{"formula": "C16H10N2O3", "sg": "P-1", "xc": "r2SCAN+rVV10", "electron effective mass m_n* (density of states) [m_0]": 8.1, "conduction-band effective DOS at 300 K [per cm³]": 5.7e+20, "energy of the next conduction band above the lowest one [eV]": 0.00, "m_h* [m_0]": 4.4, "hole density-of-states effective mass [m_0]": 5.3, "N_v at 300 K [per cm³]": 3.1e+20}
{"formula": "orthorhombic Mg2Rh5B4", "sg": "Fmmm, No. 69", "xc": "r2SCAN meta-GGA", "Rh 4d partial density of states at the Fermi level per eV per Rh atom": 0.40, "B 2p partial density of states at the Fermi level per eV per B atom": 0.39}
{"formula": "orthorhombic Mg2NbN3", "sg": "Cmc21, No. 36", "xc": "r2SCAN meta-GGA", "Bader volume averaged over Mg sites [Å³]": 5.3, "Bader volume averaged over Nb sites [Å³]": 11.6, "Bader volume averaged over N sites [Å³]": 18.9}
{"formula": "tetragonal Y5CoTe4", "sg": "I4/m, No. 87", "xc": "r2SCAN meta-GGA", "average spin moment per Co atom including induced moments [μ_B]": 0.69}
{"formula": "Ca3MgSi2O8", "sg": "P21/c", "xc": "r2SCAN meta-GGA", "mean atomic volume [Å³ per atom]": 12, "measured": "volume = 11.68 Å³/atom (diffraction)"}
{"formula": "monoclinic FeSb2Se4", "sg": "C2/m, No. 12", "xc": "r2SCAN+rVV10", "formation energy per atom [eV per atom]": -0.3}
{"formula": "rhombohedral Ag2OsCl6", "sg": "R-3, No. 148", "xc": "r2SCAN+rVV10", "theoretical bandgap [eV]": 0.2}
{"formula": "tetragonal Ca2YbCu2O4Cl2", "sg": "I4/mmm, No. 139", "xc": "r2SCAN+U", "magnitude of m_s(Yb) with SOC [μ_B]": 0.54, "magnitude of m_s(Cu) with SOC [μ_B]": 0.35}
{"formula": "cubic GdCu5", "xc": "r2SCAN meta-GGA", "ratio of absorption cross-section to particle volume for a small sphere suspended in water at wavelengths of 400 to 700 nm [μm²/μm³]": 18, "ratio of absorption cross-section to particle volume for a small sphere suspended in water at wavelengths of 700 to 1350 nm [μm²/μm³]": 7.1}
{"formula": "monoclinic PdZnInGa", "sg": "Cm, No. 8", "xc": "r2SCAN meta-GGA", "Bader volume averaged over Pd sites [Å³]": 19.4, "Bader volume averaged over Zn sites [Å³]": 14.7, "Bader volume averaged over In sites [Å³]": 19.7, "Bader volume averaged over Ga sites [Å³]": 17.2}
{"formula": "YTa2CrC4", "sg": "Cmcm", "xc": "r2SCAN meta-GGA", "n(Y 4d) per atom summed over filled states": 1.9, "n(Ta 5d) per atom summed over filled states": 3.6, "n(Cr 3d) per atom summed over filled states": 5.0, "E_F-referenced center of mass of the occupied Cr 3d partial DOS [eV]": -3.46, "n(C 2p) per atom summed over filled states": 3.3, "E_F-referenced center of mass of the occupied C 2p partial DOS [eV]": -3.82}
{"formula": "tetragonal FeCo5Ni2", "sg": "I4/mmm, No. 139", "xc": "r2SCAN meta-GGA", "formation energy per atom [eV per atom]": 0.0}
{"formula": "tetragonal HfZrAg2Ge4", "sg": "P4mm, No. 99", "xc": "r2SCAN meta-GGA", "optical dielectric constant (real part, 633 nm)": -2.2, "imaginary part of the dielectric constant at a wavelength of 633 nm": 29}
{"formula": "trigonal MgZn2N2", "sg": "P-3m1, No. 164", "xc": "r2SCAN shifted to the HSE06 gap", "index of refraction at 589 nm for light polarized perpendicular to the c-axis": 2.52, "refractive index for 589 nm light polarised parallel to the c-axis": 2.95}
{"formula": "monoclinic RuRh2Pt6", "sg": "C2/m, No. 12", "xc": "r2SCAN meta-GGA", "formation energy per atom [eV per atom]": 0.0}
{"formula": "hexagonal Rb3W2Cl9", "sg": "P63/mmc, No. 194", "xc": "r2SCAN+U+rVV10 shifted to the HSE06 gap", "lowest photon energy with direct absorption coefficient α_dir ≥ 1 μm⁻¹ [eV]": 3.21, "theoretical E_onset − E_g [eV]": 0.11, "lowest photon energy with direct absorption coefficient α_dir ≥ 10 μm⁻¹ [eV]": 3.40, "direct absorption coefficient at 589 nm [per μm]": 0.00, "photovoltaic efficiency limit of a 0.5 μm film from direct optical transitions [%]": 2.6}
{"formula": "monoclinic NaBaUN3", "sg": "C2/c, No. 15", "xc": "r2SCAN meta-GGA", "minimum uranium–nitrogen bond distance d_min [Å]": 1.99, "minimum sodium–nitrogen bond distance d_min [Å]": 2.52, "minimum barium–nitrogen bond distance d_min [Å]": 2.95}
{"formula": "hexagonal HfBeB", "sg": "P-6m2, No. 187", "xc": "r2SCAN meta-GGA", "n(Hf 5d) per atom summed over filled states": 2.8, "E_F-referenced center of mass of the occupied Hf 5d partial DOS [eV]": -2.29, "n(B 2p) per atom summed over filled states": 2.6, "E_F-referenced center of mass of the occupied B 2p partial DOS [eV]": -2.48}
{"formula": "tetragonal Sr8Bi4OF2", "sg": "I4/mmm, No. 139", "xc": "r2SCAN+rVV10", "electron effective mass m_n* (density of states) [m_0]": 0.97, "conduction-band effective DOS at 300 K [per cm³]": 2.4e+19, "energy of the next conduction band above the lowest one [eV]": 0.00, "m_h* [m_0]": 0.43, "hole density-of-states effective mass [m_0]": 1.2, "N_v at 300 K [per cm³]": 3.1e+19}
{"formula": "triclinic C4H10BaN8O6", "sg": "P-1, No. 2", "xc": "r2SCAN+rVV10", "electron effective mass at 8° from [1−10] [m_0]": 24}
{"formula": "cubic Mg8Rh4B", "sg": "Fd-3m, No. 227", "xc": "r2SCAN meta-GGA", "lightness (L*)": 81, "CIELAB a*": 1, "b*": 1, "C* (CIELAB color)": 1}
{"formula": "rhombohedral Ni2Te3", "sg": "R-3m, No. 166", "xc": "r2SCAN+rVV10", "Ni 3d partial density of states at the Fermi level per eV per Ni atom": 0.54, "Te 5s partial density of states at the Fermi level per eV per Te atom": 0.029, "Te 5p partial density of states at the Fermi level per eV per Te atom": 0.45}
{"formula": "tetragonal CrPd2Au", "sg": "P4/mmm, No. 123", "xc": "r2SCAN meta-GGA", "elastic modulus c11 [GPa]": 211, "elastic modulus c12 [GPa]": 124, "elastic modulus c13 [GPa]": 139, "elastic modulus c33 [GPa]": 206, "elastic modulus c44 [GPa]": 80.5, "elastic modulus c66 [GPa]": 73.8}
{"formula": "trigonal KLiPtCl6", "sg": "P312, No. 149", "xc": "r2SCAN+rVV10", "modulus of the lithium nuclear quadrupole coupling e²Qq/h [MHz]": 0.025, "frequency of the uppermost Li NQR line [MHz]": 0.013, "V_zz(Cl) [×10²¹ V/m²]": 27.3, "Cl quadrupolar asymmetry parameter η_Q": 0.16, "modulus of the chlorine nuclear quadrupole coupling e²Qq/h [MHz]": 54.0, "frequency of the uppermost Cl NQR line [MHz]": 27.1}